Computed values

compound & symmetry & case & functional & result & expt. \\
\hline
K2PuCl6 & No. 12 & - & HSE & theoretical bandgap 3.0 eV & - \\
USbBi & No. 129 & biaxial ε_∥ = +3.6%, (100) plane & GGA-PBEsol & atomic volume 28 Å³/atom & - \\
RbMnSb & No. 129 & - & PBEsol+U+SOC & largest atomic spin magnetic moment 4.370 μ_B; maximum absolute m_orb over all atomic sites 0.024 μ_B & ordered moment = 4.22 μB (powder, for Mn, 9.9 K, neutron diffraction) \\
K2MgCoH6 & No. 164 & at 5 GPa & GAM & theoretical bandgap 0.0 eV & - \\
Au2CdGeS4 & No. 121 & - & GGA-PBEsol & frequency of the lowest Γ-point optical mode (negative values denote imaginary frequencies) -30.59 cm^-1 & - \\
TaPdTe4 & No. 8 & biaxial ε_∥ = -1%, (100) plane & MGGAC & density of states N(E) averaged over approximately E_F ± 0.2 eV 0.562 states/eV per atom & - \\
CN2OTe2 & No. 19 & - & SOGGA & CBM effective mass 0.86 m_e & - \\
BiSbS4 & No. 1 & P1-type order, 60% pairs of dissimilar atoms & HSE06+D3 & atomic volume 24 Å³/atom & - \\